DFT results

With SCAN+rVV10, we obtain for SnSe2 (tin diselenide) [I-42d] (remark: doubtful: it relaxed to a cell whose proportions differ from the given one's by over 8%) a volume per atom of 30 Å³ per atom. Measurements on SnSe2 (P-3m1) find a volume of 25.64 Å³/atom (diffraction).
With DFT-r2SCAN, we obtain for Al3Ga [Cmmm] a volume per atom of 16 Å³ per atom.
Calculations on Au4H4S3Se [Cm] with rVV10 yield a volume per atom of 19 Å³ per atom.
Calculations on Y3Zn [P4/mmm] with DFT-PBEsol yield a volume per atom of 26 Å³ per atom.
Calculations on CsKRbSb [F-43m] with HSEsol yield a volume per atom of 41 Å³ per atom.
With r²SCAN+D3(BJ)-ATM, we obtain for SrAgAl2Si [Imm2] a volume per atom of 21 Å³ per atom.
Calculations on Ga3Hf2Ir3Mg3Ti [Imm2] ((001) biaxial strain, ε = +1.2%) with DFT-PBEsol yield a volume per atom of 16 Å³ per atom.
With PET-OMat-S (machine-learned potential), we obtain for SeSn2Te [R-3m] a volume per atom of 30 Å³ per atom.
Calculations on AsBaSb [Amm2] (at 4.5 GPa) with DFT (LDA) yield a volume per atom of 28 Å³ per atom.
Calculations on AgAuMg6 [I4/mmm] with BLYP yield a volume per atom of 21 Å³ per atom.
Calculations on AsB5N3P [Imm2] (at 8 GPa) with PET-OMat-S (machine-learned potential) yield a volume per atom of 8 Å³ per atom.
Calculations on Te (tellurium) [P3121] with PET-OMAD-S (machine-learned potential) yield a volume per atom of 32 Å³ per atom. Experiment gives Te (P3121) a volume of 33.94 Å³/atom (diffraction).
With DFT-r2SCAN, we obtain for Al2Ga3InN6 [P3m1] a volume per atom of 12 Å³ per atom.
With MS0, we obtain for InGa5P4As2 [P3m1] a volume per atom of 22 Å³ per atom.
Calculations on InTi5 [P-6m2] (at 10 GPa) with optB88-vdW yield a volume per atom of 17 Å³ per atom.
With HSEsol, we obtain for InLi3 [Fm-3m] (at 3 GPa) a volume per atom of 16 Å³ per atom.
Calculations on AsNa3Sb2Sr3 [P-62m] (at 1.5 GPa) with r²SCAN+SOC yield a volume per atom of 29 Å³ per atom.
Calculations on As2B4NP [Pm] with DFT-r2SCAN yield a volume per atom of 11 Å³ per atom.
With DFT-HSE06, we obtain for InTe (indium monotelluride) [Immm] a volume per atom of 30 Å³ per atom. Experimentally, InTe (Fm-3m) has a volume of 29.22 Å³/atom (diffraction).
With DFT-r2SCAN, we obtain for Al2InN3 [P3m1] ([0001] axis strained uniaxially by -3%) a volume per atom of 12 Å³ per atom.
Calculations on As4Be2GeSn [I-4] with DFT-HSE06 yield a volume per atom of 21 Å³ per atom.
Calculations on MoTaW2Zr2 [Amm2] with DFT-r2SCAN yield a volume per atom of 18 Å³ per atom.
With r²SCAN+rVV10, we obtain for F6TaZn [P312] a volume per atom of 12 Å³ per atom.
Calculations on Fr2ZnF5 [P4/mmm] (-2% uniaxial strain along [110]) with DFT-PBEsol yield a volume per atom of 22 Å³ per atom.
With rMS-RPBEl, we obtain for TiSe [P63/mmc] (+0.5% uniaxial strain along [0001]) a volume per atom of 17 Å³ per atom. Experimentally, unstrained TiSe (P63/mmc) has a volume of 17.06 Å³/atom (diffraction).
With vdW-DF2, we obtain for Si (silicon) [Ia-3] ((111) biaxial strain, ε = -0.5%) a volume per atom of 20 Å³ per atom. As measured, unstrained Si (Ia-3) has a volume of 18.26 Å³/atom (diffraction).
With DFT-PBEsol, we obtain for NNi2PtZn [P4/mmm] a volume per atom of 11 Å³ per atom.
Calculations on ZrGe (zirconium monogermanide) [Fm-3m] with DFT-r2SCAN yield a volume per atom of 20 Å³ per atom.
Calculations on Li2S4SiZn [Pmn21] with PBEsol+D3 yield a volume per atom of 19 Å³ per atom.
Calculations on BaPb4S6Sn [C2/m] with DFT-r2SCAN yield a volume per atom of 27 Å³ per atom.
With SevenNet-l3i5 (machine-learned potential), we obtain for BaFGe [R-3m] a volume per atom of 25 Å³ per atom.
With DFT-r2SCAN, we obtain for HLuSe [P-6m2] a volume per atom of 15 Å³ per atom.